Calculations on zinc-blende GaSb (F-43m) (at 2 GPa) with DFT (LDA) yield an electron effective mass of 0.02 electron masses. When GaSb (F-43m) at ambient pressure is measured, the electron mass is 0.044 m_e.
Calculations on white tin (elemental tin) ((001)-plane biaxial strain: +1.5%) with GFN1-xTB (tight binding) yield a lowest optical phonon at the zone centre (negative if imaginary) of -57.69 cm⁻¹.
With DFT-PBEsol, we obtain for CuAu-ordered AlGaAs2 (P-4m2) a bulk modulus of 71 GPa.
Calculations on MgBe2N2 (P-3m1, trigonal) (uniaxial strain ∥ [0001]: +1%) with GW (G₀W₀@PBE) yield a calculated band gap of 5.5 eV.
With DFT-PBEsol, we obtain for rock-salt magnesium selenide (Fm-3m, cubic) (under 1.5 GPa pressure) a calculated band gap of 1.8 eV. Experiment gives MgSe (zincblende, F-43m) at ambient pressure a band gap of 4.0 eV.
With PET-MAD-S 1.6 (machine-learned potential), we obtain for CaF2 (calcium difluoride) (Fm-3m, cubic) (under 5 GPa pressure) a mean lattice thermal conductivity at 300 K of 13.77 W/(m K) and a mean lattice thermal conductivity at 300 K with a single isotope of each element of 13.87 W/(m K). Experiment gives CaF2 (Fm-3m) at ambient pressure a thermal conductivity of 9.7 W/(m K).
Calculations on 3C-carborundum (uniaxial strain ∥ [001]: -3%) with DFT-PBEsol (remark: doubtful: the result may have an error that comes from the set-up or the analysis) yield an electron effective mass of 0.30 electron masses. Experiment gives unstrained SiC (3C, F-43m) an electron mass of 0.32 m_e (conductivity).
With PBE+D3(BJ), we obtain for GaAlP2 (R3m, rhombohedral) (remark: doubtful) an electron effective mass of 0.39 electron masses.
With DFT-PBEsol, we obtain for Ta2Si (I4/mcm) (at 16 GPa) (remark: doubtful: the k-mesh, or the interpolation on it, may be too coarse) an electron-phonon coupling constant λ of 0.345.
With DFT-PBEsol, we obtain for ZnTe (F-43m) (+1.5% biaxial strain in the (001) plane) a transverse speed of sound in a polycrystal of 2.053 km/s and an elastic Debye temperature of 223.9 K. In the lab, unstrained ZnTe (F-43m) shows a Debye temperature of 223.2 K (0 K value from elastic constants).
With vdW-DF-cx, we obtain for fluorite-type lutetium dihydride ((001)-plane biaxial strain: +2.25%) (remark: without LO-TO splitting) a highest zone-center phonon of 1201 cm⁻¹. Measurements on unstrained LuH2 (Fm-3m) find a highest zone-centre phonon of 1200 cm⁻¹ (powder, Raman spectroscopy).
With DFT (r2SCAN), we obtain for Hf2CuAl (P4/mmm, tetragonal) a volume of 17 Å³ per atom.
Calculations on InGaN2 (P-4m2, tetragonal) (+2.4% [001] uniaxial strain, lateral dimensions fixed) with HSE06@PBE yield a calculated band gap of 1.2 eV. In experiments on In0.5Ga0.5N (alloy, wurtzite, P63mc), the band gap is 1.75 eV (film, 295 K, optical absorption).
Calculations on Al2PAs (P3m1) (+2.4% biaxial strain in the (0001) plane) with DFT-PBEsol yield a lattice constant a of 4.026 Å, a lattice constant c of 6.386 Å, a density of 2.962 g/cm³, a mean distance to the nearest neighbour of 2.415 Å, a shortest distance from P to its first shell of neighbours of 2.381 Å and a longest distance from P to its first shell of neighbours of 2.430 Å.
Calculations on rock-salt hafnium(III) nitride with DFT (LDA) yield a volume of 11 Å³ per atom. Experiment gives HfN (Fm-3m) a volume of 11.53 Å³/atom (diffraction).
With DFT (LDA), we obtain for zinc-blende ZnS (F-43m) (+1.5% biaxial strain in the (001) plane) an electron effective mass of 0.17 electron masses. In experiments on unstrained ZnS (zincblende, F-43m), the electron mass is 0.34 m_e (average mass at zone centre).